TiFe2Co2Au in Imm2, +1% biaxial strain in the (001) plane | CHGNet 0.3.0 (machine-learned potential) (remark: without LO-TO splitting) | highest Γ-point phonon frequency 253 cm⁻¹
ScCo2Al in No. 225, using the ScCo2Sn cell parameters | r²SCAN (remark: without LO-TO splitting) | highest Γ-point phonon frequency 274 cm⁻¹
CaAgPO4 in No. 82 | r²SCAN (remark: without LO-TO splitting) | highest Γ-point phonon frequency 1009 cm⁻¹
Sc2SbTe in No. 123 | GGA-PBEsol (remark: without LO-TO splitting) | highest Γ-point phonon frequency 223 cm⁻¹
Cd2AsCl in No. 122 | r²SCAN (remark: without LO-TO splitting) | highest Γ-point phonon frequency 245 cm⁻¹
SrCuO2 in No. 63 | PET-MAD-S 1.6 (machine-learned potential) (remark: without LO-TO splitting) | highest Γ-point phonon frequency 571 cm⁻¹ [lab value: highest zone-centre phonon = 580 cm⁻¹ (single crystal, polarized far-infrared reflectivity fit)]
ordered Ga0.8Al0.2As0.2Sb0.8 in No. 160 | GGA-PBEsol (remark: without LO-TO splitting) | highest Γ-point phonon frequency 323 cm⁻¹
PdAuZn in No. 107 | GGA-PBEsol (remark: without LO-TO splitting) | highest Γ-point phonon frequency 204 cm⁻¹
ordered Hg0.4Cd0.6S0.8Se0.2 in No. 160, +1% (0001) biaxial strain | PET-OMat-S (machine-learned potential) (remark: without LO-TO splitting) | highest Γ-point phonon frequency 270 cm⁻¹
BeCu2Cl4 in No. 121, pressurized to 16 GPa | HSE03 (remark: without LO-TO splitting) | highest Γ-point phonon frequency 638 cm⁻¹
HfCuNiAl in No. 216 | SevenNet-l3i5 (machine-learned potential) (remark: without LO-TO splitting) | highest Γ-point phonon frequency 233 cm⁻¹
ScPd5Sb in No. 123 | SevenNet-l3i5 (machine-learned potential) (remark: without LO-TO splitting) | highest Γ-point phonon frequency 234 cm⁻¹